Formula; Symmetry; Case; observed; Functional; Remark; Result
Hf3S5Te; P31m; -; -; rev-vdW-DF2; -; "hole mass (harmonic mean over directions) 0.359 m_e; shear modulus (Hill average) 23.18 GPa; Young's modulus (Hill average) 56.12 GPa; elastic constant C11 124.4 GPa; elastic constant C12 23.11 GPa"
H8P2ClF; No. 216; -; -; vdW-DF3-opt1; doubtful; hole mass (harmonic mean over directions) 1.343 m_e
KScC2O6; No. 148; on the lattice of KTlC2O6; -; HSE06 hybrid DFT; doubtful; hole mass (harmonic mean over directions) 3.410 m_e
CsZnIrCl6; No. 149; -; -; HSE06 hybrid DFT; doubtful; hole mass (harmonic mean over directions) 2.805 m_e
Au4AlGa3O8; No. 1; -; -; r2SCAN meta-GGA; -; hole mass (harmonic mean over directions) 1.008 m_e
HgTl2PbBr4; No. 12; -0.5% biaxial strain in the (100) plane; -; r2SCAN meta-GGA; -; "hole mass (harmonic mean over directions) 0.532 m_e; energy relative to the unstrained cell 0.127 meV/atom; mean in-plane stress, positive in tension -0.113 GPa"
ZrPtO4; No. 109; -; -; DFT (PBEsol); -; "hole mass (harmonic mean over directions) 1.502 m_e; shear modulus (Hill average) 74.32 GPa; Young's modulus (Hill average) 201.2 GPa; elastic constant C11 429.9 GPa; elastic constant C12 26.55 GPa"
GaAlN2; No. 12; -; -; r2SCAN meta-GGA; -; hole mass (harmonic mean over directions) 0.639 m_e
C22H18O2; No. 2; at 0.5 GPa; -; SG4; doubtful; hole mass (harmonic mean over directions) 3.886 m_e
Sb2O3; No. 186; -; -; DFT (PBEsol); -; hole mass (harmonic mean over directions) 0.875 m_e
orthorhombic CsPbBr3; No. 62; -1.5% biaxial strain in the (010) plane, other dimensions held; unstrained CsPbBr3 (Pnma): hole mass = 0.26 m_e (angle-resolved photoelectron spectroscopy); DFT (PBEsol); -; "hole mass (harmonic mean over directions) 1.301 m_e; energy relative to the unstrained cell 1.945 meV/atom; mean in-plane stress, positive in tension -0.545 GPa"
Sn6SiO8; F-43m; -; -; DFT (PBEsol); doubtful; hole mass (harmonic mean over directions) 1.486 m_e
BaSiS3; No. 12; on the lattice of BaSiSe3; -; DFT (PBEsol); doubtful; hole mass (harmonic mean over directions) 1.861 m_e
3R-MoSe2; -; +2% uniaxial strain along [0001], other dimensions held; MoSe2 (phase not stated): hole mass = 0.75 m_e (monolayer, spin-resolved, heavier of two spin-split valence bands); HLE17; -; hole mass (harmonic mean over directions) 1.206 m_e
CuC2N3; No. 63; +2% uniaxial strain along [001]; -; HSE06+D3; doubtful; hole mass (harmonic mean over directions) 1.090 m_e
Cd3Zn3Se5Te; No. 156; +1.6% biaxial strain in the (0001) plane; -; GLLB-SC; -; hole mass (harmonic mean over directions) 0.303 m_e
BaSrLi2S2F2; P4mm; -; -; vdW-DF2; -; "hole mass (harmonic mean over directions) 1.114 m_e; shear modulus (Hill average) 26.91 GPa; Young's modulus (Hill average) 67.69 GPa; elastic constant C11 96.70 GPa; elastic constant C12 17.50 GPa"
rhombohedral In2O3; -; +1.5% shear strain between [0001] and [1-100]; -; DFT (PBEsol); doubtful; hole mass (harmonic mean over directions) 1.591 m_e
Hg3Zn2S5; No. 119; -; -; DFT (PBEsol); doubtful: the gap is so narrow that the bands may be inverted; hole mass (harmonic mean over directions) 0.088 m_e
BaAl2Ga2O7; P63/m; -; -; DFT (PBEsol); -; hole mass (harmonic mean over directions) 2.231 m_e
Sr2Ca2Sb2Se; I4/mmm; -; -; GLLB-SC; -; hole mass (harmonic mean over directions) 0.405 m_e
SrHfGe2O6; No. 216; -; -; r2SCAN+rVV10; doubtful; hole mass (harmonic mean over directions) 1.329 m_e
MgZrO3; No. 99; -; -; WC; doubtful; hole mass (harmonic mean over directions) 1.579 m_e
Li2MnSiSe4; No. 121; +2.25% biaxial strain in the (001) plane; -; r2SCAN meta-GGA; doubtful; hole mass (harmonic mean over directions) 0.731 m_e